Calculated properties

Task: estimate the DFT-PBEsol result for ZrMo2O8 (C2/c) (-2.4% uniaxial strain along [010]).
Answer: computed band gap 2.93 eV

Task: estimate the DFT (LDA) result for AlAs2GaIn2PSb (Pm).
Answer: computed band gap 0.00 eV

Task: estimate the HISS result for CuMgZn (I4mm).
Answer: computed band gap 0.00 eV

When InNb3 (Pm-3n) at ambient pressure is measured, the band gap is 0 eV (a metal, no gap).
Task: estimate the AM05 result for β-W-type InNb3 (at 3 GPa).
Answer: computed band gap 0.00 eV

Q: What does SCAN give for Co2Ga2Ge (P-3m1)?
A: The computed band gap is 0.00 eV.

Task: estimate the AM05 result for AlAs3In3Sb (Pmm2).
Answer: computed band gap 0.00 eV

Q: What does DFT-HSE06 give for SnTi2 (I4/mmm) ([001]–[100] shear strain: +1.2%)?
A: The computed band gap is 0.00 eV.

Q: What does DFT-PBEsol give for As2In4NP (Cm) (+3% uniaxial strain parallel to [001])?
A: The computed band gap is 0.00 eV.